Calculated properties

Within SevenNet-0 (machine-learned potential), CdSiP₂ [I-42d, #122] is found to have an atomic volume of 21.7 A^3/atom. TaNb3Ni16Al4 [P-43m] was studied in DFT (PBEsol), where its atomic volume equals 12.1 A^3/atom. Within MACE-MPA-0 (machine-learned potential), ordered CdSe₀.₅Te₀.₅ [Pmc2₁, #26] is found to have an atomic volume of 33.3 A^3/atom. CaMgW2O8 [I-4] was studied in MACE-MPA-0 (machine-learned potential), where its atomic volume equals 12.6 A^3/atom. Cs2ZrCl6 [Fm-3m] was studied in DFT (PBEsol), where its atomic volume equals 30.8 A^3/atom. When it is measured, the volume is 31.50 Å³/atom (diffraction). Within HISS, FrHPo [Amm2] is found to have an atomic volume of 38.6 A^3/atom. CoPdP [P4/nmm] was studied in MACE-MPA-0 (machine-learned potential), where its atomic volume equals 12.7 A^3/atom. Within PET-OMat-S (machine-learned potential), TaNb₃W₅ [Imm2, #44] is found to have an atomic volume of 17.0 A^3/atom. Within DFT (PBEsol), Pb₄CdS₅ [I4/m, #87] is found to have an atomic volume of 24.5 A^3/atom. Within DFT (r2SCAN), Ti3WCo2 [P4/mmm] is found to have an atomic volume of 13.9 A^3/atom. Ti2Rh2AsP [P-4m2] was studied in TPSS, where its atomic volume equals 16.3 A^3/atom. Hf4Ti2SiGe3 [Amm2] was studied in DFT (r2SCAN), where its atomic volume equals 17.7 A^3/atom.